* FeSn (iron monostannide) [Cmmm]: PBEsol+DMFT largest persistent d-electron local moment in the paramagnet 1.365 μB, max. d-shell μ_inst 2.078 μB, quasiparticle mass enhancement factor m*/m_b 3.348
* Zr2Ta2WC5 [C2/m], Hf substituting for Zr, 1 in 6: TM (remark: doubtful: it includes the strain energy of another functional's geometry) substitutional energy -0.18 eV
* CdPb3S4 [Imm2], (100) surface, film 6.1 angstroms in thickness: r²SCAN surface energy per unit area 0.61 J m-2
* L10 CoPt [P4/mmm]: OFR2 net spin moment 1.12 Bohr magnetons per atom [measured: net moment = 1.2 μB/atom]
* La2RuPd [Fm-3m], neutral Ru-on-La antisite, 32-atom cell: TM average DOS within approximately ±0.4 eV of the Fermi level 0.719 states/eV per atom
* SiSrZn [P6_3/mmc], (11-20) surface, film 6.4 angstroms in thickness: r²SCAN E_vac − E_F 3.65 eV
* CrPd4 [I4/m], (110) surface, film 12.9 angstroms in thickness: HISS (remark: not the ground state; doubtful: it includes the strain energy of another functional's geometry) surface energy per unit area 1.51 J m-2
* Al2As2Ga5Sb5 [P1], neutral Ga vacancy (V_Ga) (site 2 of 5), 28 atoms per supercell, pure elements as reference: PBEsol formation enthalpy 2.45 eV
* SnGe [P-4m2], P substituting for Ge (next to 2 Ge and 2 Sn), 1 in 16: PBEsol (remark: doubtful) substitutional energy 0.24 eV
* ordered ZrIn0.5Al0.5 [P4/mmm], (110) surface, film 8.6 angstroms in thickness: PBEsol surface energy per unit area 1.53 J m-2
* In3La5 [C2/c], neutral In vacancy (V_In) (next to 2 In and 8 La), supercell of 32 atoms, under lanthanum-rich conditions: r2SCAN+SOC (remark: doubtful: it includes the strain energy of another functional's geometry) formation enthalpy 0.79 eV
* AlIn7PSb7 [Pm]: r²SCAN (remark: doubtful: it includes the strain energy of another functional's geometry) heat of formation 0.01 eV atom⁻¹